{"compound": "Ca₃Se₂Te", "space_group": "P3̄m1", "method": "GGA-PBEsol", "Debye characteristic temperature from elastic data [K]": 301.0}
{"compound": "ZrMoNbN3", "space_group": "P3m1", "method": "PBEsol+SOC", "calculated VBM–CBM gap [eV]": 0.00}
{"compound": "Zr3C2", "space_group": "P-3m1", "system": "-0.75% biaxial strain in the (11-20) plane", "method": "r2SCAN meta-GGA", "calculated VBM–CBM gap [eV]": 0.00}
{"compound": "TiTa₂Ge₆", "space_group": "C222", "method": "PBEsol+DMFT", "calculated VBM–CBM gap [eV]": 0.00}
{"compound": "NbAu", "space_group": "Cmme", "method": "DFT-LDA", "remark": "without LO-TO splitting", "maximum zone-center phonon frequency (no LO-TO splitting) [1/cm]": 244}
{"compound": "wurtzite cadmium(II) sulfide", "space_group": "P6₃mc", "system": "uniaxial [11̄00] strain of -0.75%", "method": "r2SCAN meta-GGA", "remark": "without LO-TO splitting", "maximum zone-center phonon frequency (no LO-TO splitting) [1/cm]": 296, "expt.": "CdS (F-43m): highest zone-centre phonon = 246 cm⁻¹ (film, 4.1 nm, 100 K, in situ resonant Raman)"}
{"compound": "B3PAsSb", "space_group": "Imm2", "method": "vdW-DF", "E_f [eV/atom]": 0.07}
{"compound": "ordered Ga₀.₅Al₀.₅N", "space_group": "Pmmn", "system": "biaxial ε∥ = -1%, (100) plane", "method": "GW (G0W0@HSE06)", "calculated minimum direct band gap [eV]": 4.281}
{"compound": "CaV2O6", "space_group": "C2/m", "system": "-0.5% uniaxial strain along [001]", "method": "rev-vdW-DF2", "strain energy per atom [meV atom⁻¹]": 0.077, "uniaxial stress σ (positive in tension) [GPa]": -0.253}
{"compound": "CdBeZn₂S₄", "space_group": "P3m1", "method": "GGA-PBEsol", "static k value": 8.9}
{"compound": "lanthanum(III) sulfide", "space_group": "C2/c", "method": "GGA-PBEsol", "lowest zone-centre optic mode frequency (negative when imaginary) [1/cm]": 63.35, "average lattice thermal conductivity at 300 K [W/mK]": 2.180, "average lattice thermal conductivity of the isotopically pure crystal at 300 K [W/mK]": 2.185, "expt.": "La2S3 (phase not stated): thermal conductivity = 2.3 W/(m K) (293 K)"}
{"compound": "PdTe₅", "space_group": "P2/m", "method": "PBEsol+DMFT", "largest paramagnetic-state d-shell local moment at long times [μB]": 0.028, "maximum equal-time d-shell moment [μB]": 0.807, "mass enhancement m*/m": 1.010}